Computed values

| crystal | space group | system | functional | remark | result | expt. |
|---|---|---|---|---|---|---|
| 2H delafossite AuAlO<sub>2</sub> | - | - | r2SCAN | - | crystallographic density D<sub>x</sub> 9.550 g/cm^3; mean nearest-neighbour distance 1.969 angstrom; unit-cell parameter a 2.899 angstrom; lattice constant c 12.23 angstrom; average distance from Au to its 2 nearest neighbors 2.115 angstrom | - |
| Ga<sub>5</sub>Al<sub>3</sub>As<sub>8</sub> | R3m, no. 160 | - | r2SCAN | - | crystallographic density D<sub>x</sub> 4.684 g/cm^3; mean nearest-neighbour distance 2.454 angstrom; unit-cell parameter a 4.011 angstrom; lattice constant c 78.56 angstrom; mean distance d<sub>avg</sub> of the 4 nearest atoms from the As site 2.456 angstrom | - |
| MgK<sub>2</sub>ZnH<sub>6</sub> | Fm-3m, no. 225 | - | HSE06 | - | crystallographic density D<sub>x</sub> 2.389 g/cm^3; mean nearest-neighbour distance 2.091 angstrom; unit-cell parameter a 7.850 angstrom; average distance from H to its 2 nearest neighbors 1.962 angstrom | - |
| TiSiO<sub>4</sub> | I-4m2, no. 119 | - | r2SCAN | - | crystallographic density D<sub>x</sub> 3.869 g/cm^3; mean nearest-neighbour distance 1.794 angstrom; unit-cell parameter a 3.597 angstrom; lattice constant c 9.283 angstrom; mean distance d<sub>avg</sub> of the 6 nearest atoms from the Si site 1.796 angstrom | - |
| monoclinic VBiO4 | C2/c | - | HSE06 | - | crystallographic density D<sub>x</sub> 7.083 g/cm^3; mean nearest-neighbour distance 1.830 angstrom; unit-cell parameter a 5.110 angstrom; lattice constant c 11.63 angstrom; mean distance d<sub>avg</sub> of the 6 nearest atoms from the V site 2.143 angstrom | density 6.95 g/cm³ (clinobisvanite), a = 5.19, b = 11.7, c = 5.09 Å (monoclinic clinobisvanite, X-ray diffraction, on the paper's own axes) |
| SnPt3S4Se2Te2 | P1 | - | r²SCAN+D3(BJ) | - | crystallographic density D<sub>x</sub> 7.742 g/cm^3; mean nearest-neighbour distance 2.486 angstrom; unit-cell parameter a 6.436 angstrom; lattice parameter b 6.603 angstrom; lattice constant c 7.478 angstrom; average distance from Pt to its 6 nearest neighbors 2.510 angstrom | - |
| Mg2TeSe | P4/mmm | 1 + 1 superlattice | r2SCAN | - | crystallographic density D<sub>x</sub> 4.516 g/cm^3; mean nearest-neighbour distance 2.856 angstrom; unit-cell parameter a 4.054 angstrom; lattice constant c 5.711 angstrom; average distance from Se to its 6 nearest neighbors 2.863 angstrom; average distance from Te to its 6 nearest neighbors 2.863 angstrom | - |
| ZrHgS<sub>2</sub> | R-3m, no. 166 | - | r2SCAN | - | crystallographic density D<sub>x</sub> 5.679 g/cm^3; mean nearest-neighbour distance 2.841 angstrom; unit-cell parameter a 3.663 angstrom; mean distance d<sub>avg</sub> of the 3 nearest atoms from the S site 2.567 angstrom | - |
| NbV<sub>2</sub>MoB<sub>4</sub> | Amm2, no. 38 | - | r2SCAN | - | crystallographic density D<sub>x</sub> 6.969 g/cm^3; mean nearest-neighbour distance 2.057 angstrom; unit-cell parameter a 6.092 angstrom; lattice parameter b 3.140 angstrom; lattice constant c 8.319 angstrom; mean distance d<sub>avg</sub> of the 7 nearest atoms from the V site 2.316 angstrom | - |
| LaAgO | P4/nmm | - | r2SCAN | - | crystallographic density D<sub>x</sub> 6.804 g/cm^3; mean nearest-neighbour distance 2.588 angstrom; unit-cell parameter a 4.041 angstrom; lattice constant c 7.853 angstrom; mean distance d<sub>avg</sub> of the 9 nearest atoms from the Ag site 3.303 angstrom | - |
| YTeF | P6<sub>3</sub>mc, no. 186 | - | r2SCAN | - | crystallographic density D<sub>x</sub> 5.385 g/cm^3; mean nearest-neighbour distance 2.622 angstrom; unit-cell parameter a 4.102 angstrom; lattice constant c 9.965 angstrom; mean distance d<sub>avg</sub> of the 10 nearest atoms from the Te site 3.282 angstrom | - |
| Ca<sub>3</sub>AlO | Pm-3m, no. 221 | uniaxial strain ε = +1% along [110] | r2SCAN | doubtful: the k-mesh, or the interpolation on it, may be too coarse | crystallographic density D<sub>x</sub> 2.401 g/cm^3; distance from oxygen to the closest atom in its first coordination shell 2.400 angstrom; distance from oxygen to the furthest atom in its first coordination sphere 2.425 angstrom; mean transverse normal strain -0.214 % | - |
| K2SnHfTeSe3 | Pm | - | r2SCAN | - | crystallographic density D<sub>x</sub> 5.127 g/cm^3; mean nearest-neighbour distance 2.882 angstrom; unit-cell parameter a 7.522 angstrom; lattice parameter b 4.177 angstrom; lattice constant c 8.015 angstrom; β angle of the conventional unit cell 107.9 deg | - |
| MoAu<sub>3</sub> | P6<sub>3</sub>/mmc, no. 194 | - | r2SCAN | - | crystallographic density D<sub>x</sub> 16.70 g/cm^3; mean nearest-neighbour distance 2.812 angstrom; unit-cell parameter a 5.897 angstrom; lattice constant c 4.537 angstrom; mean distance d<sub>avg</sub> of the 12 nearest atoms from the Au site 2.897 angstrom | - |
| YScAl<sub>2</sub>N<sub>4</sub> | P4/mmm, no. 123 | - | r2SCAN | - | crystallographic density D<sub>x</sub> 4.567 g/cm^3; mean nearest-neighbour distance 2.229 angstrom; unit-cell parameter a 4.460 angstrom; lattice constant c 4.457 angstrom; mean distance d<sub>avg</sub> of the 6 nearest atoms from the Al site 2.229 angstrom | - |
| MgPb<sub>2</sub>Sn<sub>2</sub>S<sub>5</sub> | Imm2, no. 44 | - | r2SCAN | - | crystallographic density D<sub>x</sub> 5.738 g/cm^3; mean nearest-neighbour distance 2.783 angstrom; unit-cell parameter a 4.023 angstrom; lattice parameter b 5.823 angstrom; lattice constant c 20.66 angstrom; mean distance d<sub>avg</sub> of the 6 nearest atoms from the S site 2.898 angstrom | - |
| TiNbCu3Al3 | P4mm | - | r2SCAN | - | crystallographic density D<sub>x</sub> 5.899 g/cm^3; mean nearest-neighbour distance 2.638 angstrom; unit-cell parameter a 3.889 angstrom; lattice constant c 7.675 angstrom; mean distance d<sub>avg</sub> of the 12 nearest atoms from the Ti site 2.757 angstrom | - |
| LaSrMg<sub>4</sub> | F-43m, no. 216 | - | r2SCAN | - | crystallographic density D<sub>x</sub> 3.013 g/cm^3; mean nearest-neighbour distance 3.319 angstrom; unit-cell parameter a 8.937 angstrom; mean distance d<sub>avg</sub> of the 16 nearest atoms from the La site 3.744 angstrom | - |
| NdIr2 | Fd-3m | - | PBEsol | doubtful | crystallographic density D<sub>x</sub> 16.42 g/cm^3 | - |
| RhClBr<sub>2</sub> | C2/m, no. 12 | - | HSE06+D3 | - | crystallographic density D<sub>x</sub> 4.856 g/cm^3; mean nearest-neighbour distance 2.405 angstrom; unit-cell parameter a 6.258 angstrom; lattice parameter b 10.62 angstrom; lattice constant c 6.439 angstrom; β angle of the conventional unit cell 107.6 deg | - |
| Zr3Cu2AuGa3Sn3 | P-1 | - | PBEsol | - | crystallographic density D<sub>x</sub> 8.988 g/cm^3; mean nearest-neighbour distance 2.835 angstrom; unit-cell parameter a 5.745 angstrom; lattice parameter b 5.921 angstrom; lattice constant c 7.192 angstrom; average distance from Au to its 12 nearest neighbors 2.956 angstrom | - |
| WRu<sub>2</sub>Ge | P4/mmm, no. 123 | - | r2SCAN | - | crystallographic density D<sub>x</sub> 13.55 g/cm^3; mean nearest-neighbour distance 2.600 angstrom; unit-cell parameter a 2.897 angstrom; lattice constant c 6.699 angstrom; mean distance d<sub>avg</sub> of the 8 nearest atoms from the Ge site 2.551 angstrom | - |
| ZrCuGe<sub>2</sub> | P4/nmm, no. 129 | - | r2SCAN | - | crystallographic density D<sub>x</sub> 7.552 g/cm^3; mean nearest-neighbour distance 2.601 angstrom; unit-cell parameter a 3.788 angstrom; lattice constant c 9.194 angstrom; mean distance d<sub>avg</sub> of the 4 nearest atoms from the Cu site 2.459 angstrom | - |
| ZnMnP | P4/nmm | - | r2SCAN | - | crystallographic density D<sub>x</sub> 6.208 g/cm^3; mean nearest-neighbour distance 2.374 angstrom; unit-cell parameter a 3.741 angstrom; lattice constant c 5.782 angstrom; mean distance d<sub>avg</sub> of the 9 nearest atoms from the Zn site 2.639 angstrom | - |